Computed values

* triclinic AlInZnSe$_3$S [P1, triclinic]: PET-OMAD-S (machine-learned potential) volume per atom 24 Å³ per atom
* tetragonal Zn$_3$CuBa [I4mm, tetragonal]: vdW-DF density of electronic states g(E) within roughly 0.2 eV on either side of the Fermi level 0.581 states/eV per atom
* cubic RhCr$_2$ [Fd$\bar{3}$m, cubic]: SevenNet-l3i5 (machine-learned potential) Voigt–Reuss–Hill shear modulus 81.68 GPa, Young's modulus (Voigt–Reuss–Hill average) 219.7 GPa, elastic constant C$_{11}$ 330.7 GPa, elastic constant C$_{12}$ 189.2 GPa, elastic constant C$_{44}$ 89.89 GPa, Poisson's ratio (Voigt–Reuss–Hill average) 0.345
* orthorhombic ordered CdS$_{0.25}$Se$_{0.75}$ [Pmn2$_1$, orthorhombic], 1.5 GPa: PET-OMAD-S (machine-learned potential) frequency of the lowest Γ-point optical mode (negative values denote imaginary frequencies) 28.29 1/cm
* monoclinic SiO$_2$ [P2$_1$/c, monoclinic], (001) biaxial strain, ε = -0.8%: r²SCAN maximum first-shell Si–neighbour separation r$_{max}$ 1.614 Å, lattice strain perpendicular to the (001) planes 0.406 %
* monoclinic ordered Mg$_{0.6}$Zn$_{0.2}$Cd$_{0.2}$ [Cm, monoclinic]: HSE06 volume per atom 21 Å³ per atom
* Mg2CuAl [Amm2]: r²SCAN enthalpy of formation 0.0 eV/atom
* PoCl [C2/m]: HISS calculated E$_{gap}$ 1.3 eV
* brookite (TiO$_2$), [001] axis strained uniaxially by +0.8%: PBEsol E$_{strain}$ 0.439 meV atom⁻¹, uniaxial stress (tension positive) 1.658 GPa
* GeI2 [P3m1]: LDA volume per atom 34 Å³ per atom [expt.: GeI2 (P-6m2): volume 32.94 Å³/atom (diffraction)]
* SrPd2Al3 [P6/mmm]: MS-B86bl density of electronic states g(E) within roughly 0.2 eV on either side of the Fermi level 0.600 states/eV per atom
* monoclinic Zn$_3$PbSe$_2$STe [Cm, monoclinic]: HSE06 calculated E$_{gap}$ 1.8 eV
* TaAlRu4 [F-43m]: HSE06 frequency of the lowest Γ-point optical mode (negative values denote imaginary frequencies) -112.9 1/cm
* tetragonal AlAgAu$_2$ [P4/mmm, tetragonal]: PBEsol (remark: without LO-TO splitting) top zone-centre optical mode 250 1/cm
* tetragonal In$_2$Co$_2$LaB [P4/mmm, tetragonal]: optB88-vdW magnetization M 0.2 μB/atom
* MgZn2SeTe2 [Imm2], +6.75% shear strain between [100] and [010]: MN15 calculated minimum direct band gap 3.414 eV
* orthorhombic Al$_6$CuRu [Cmmm, orthorhombic]: PBEsol volume per atom 15 Å³ per atom
* orthorhombic TaTi$_2$Ge$_2$Si$_4$ [C222, orthorhombic]: PBEsol (remark: without LO-TO splitting) top zone-centre optical mode 403 1/cm
* cubic IrRbKCsH$_6$ [F$\bar{4}$3m, cubic]: r2SCAN+D3(BJ)-ATM electron effective mass 0.65 mₑ
* W3TaSi2C6 [P3m1]: r²SCAN enthalpy of formation 0.2 eV/atom
* AlB2-type CrB2 [P6/mmm]: r²SCAN enthalpy of formation -0.3 eV/atom [expt.: formation enthalpy -0.448 eV/atom (C32, hexagonal)]
* SnHg2TeSSe [P21], at 3 GPa: MACE-MPA-0 (machine-learned potential) volume per atom 25 Å³ per atom
* rhombohedral AlInPAs [R3m, rhombohedral], under biaxial strain of +1% in the (0001) plane, other dimensions fixed: HSE06 calculated minimum direct band gap 1.943 eV
* orthorhombic Al$_3$GaSb$_3$As [Pmm2, orthorhombic], (100) biaxial strain, ε = -1.5%: SevenNet-l3i5 (machine-learned potential) volume per atom 28 Å³ per atom
* tetragonal CoYC [P4$_2$/mmc, tetragonal]: HSE06 magnetization M 0.6 μB/atom
* rhombohedral InScY$_2$N$_4$ [R3m, rhombohedral]: optB88-vdW calculated minimum direct band gap 1.528 eV
* NaAgTe [Cmme]: PBEsol (remark: doubtful) length of lattice vector c 4.924 Å
* HP3-SiS$_2$: r²SCAN enthalpy of formation -0.8 eV/atom [expt.: SiS2 (Ibam): formation enthalpy -250 kJ/mol (298 K, thermochemical tables)]
* cubic Fe$_5$Hf [F$\bar{4}$3m, cubic]: PET-OMat-S (machine-learned potential) (remark: without LO-TO splitting) top zone-centre optical mode 388 1/cm
* tetragonal Al$_2$ZnHf [I4/mmm, tetragonal]: SevenNet-l3i5 (machine-learned potential) B$_0$ 99 GPa
* tetragonal Ag$_8$Ni [I4/mmm, tetragonal]: EAM (force field) elastic constant C$_{44}$ 53.03 GPa, Poisson's ratio (Voigt–Reuss–Hill average) 0.358, polycrystalline longitudinal elastic wave velocity v$_l$ 3.926 km s⁻¹, speed of sound (shear waves, polycrystal) 1.848 km s⁻¹, θ$_D$ from elastic constants 243.0 K
* monoclinic ordered SrSb$_{0.5}$As$_{2.5}$ [Cm, monoclinic]: SevenNet-l3i5 (machine-learned potential) volume per atom 28 Å³ per atom